Calculated properties

- trigonal CuBS2 (space group P3m1, trigonal): r2SCAN+rVV10 volume 14.3 Å³/atom
- LiBa3Rh (space group P63/mmc): r2SCAN+rVV10 volume 42.3 Å³/atom
- hexagonal CrMn2Te3 (space group P6322, hexagonal): r2SCAN+rVV10 volume 23.8 Å³/atom
- CaMg2F6 (space group P63/mcm): r2SCAN volume 12.6 Å³/atom
- orthorhombic TaAcO4 (space group Cmc21, orthorhombic): r2SCAN volume 14.2 Å³/atom
- hexagonal zirconium trichloride (ZrCl3) (space group P63/m, hexagonal): r2SCAN+D4 volume 27.9 Å³/atom; vs observed: ZrCl3 (C2/m): volume = 40.84 Å³/atom (diffraction)
- AgNiOsO4 (space group P2/m): r2SCAN+U volume 14.0 Å³/atom
- hexagonal PtTc2 (space group P-62m, hexagonal): PBE volume 14.6 Å³/atom
- trigonal manganese antimonate (MnSb2O6) (space group P-31m, trigonal): r2SCAN+U volume 12.2 Å³/atom; vs observed: volume = 12.16 Å³/atom (298 K, diffraction)
- orthorhombic zirconium tetrachloride (ZrCl4) (space group Pca21, orthorhombic): r2SCAN+rVV10 volume 27.1 Å³/atom; vs observed: ZrCl4 (P2/c): volume = 27.82 Å³/atom (diffraction)
- M-type lutetium tantalate (space group C2/c, monoclinic): PBE volume 12.2 Å³/atom; vs observed: LuTaO4 (P2/c): volume = 11.92 Å³/atom (diffraction)
- CuBeP (space group F-43m): r2SCAN volume 12.6 Å³/atom
- LaMn4As12 (space group Im-3): r2SCAN volume 19.2 Å³/atom
- monoclinic MoAlSCl4 (space group C2/c, monoclinic): r2SCAN+U+rVV10 volume 22.1 Å³/atom
- KTaB2O6 (space group Pmn21): r2SCAN volume 13.5 Å³/atom
- Li5Ni3O8 (space group P-1): r2SCAN volume 7.9 Å³/atom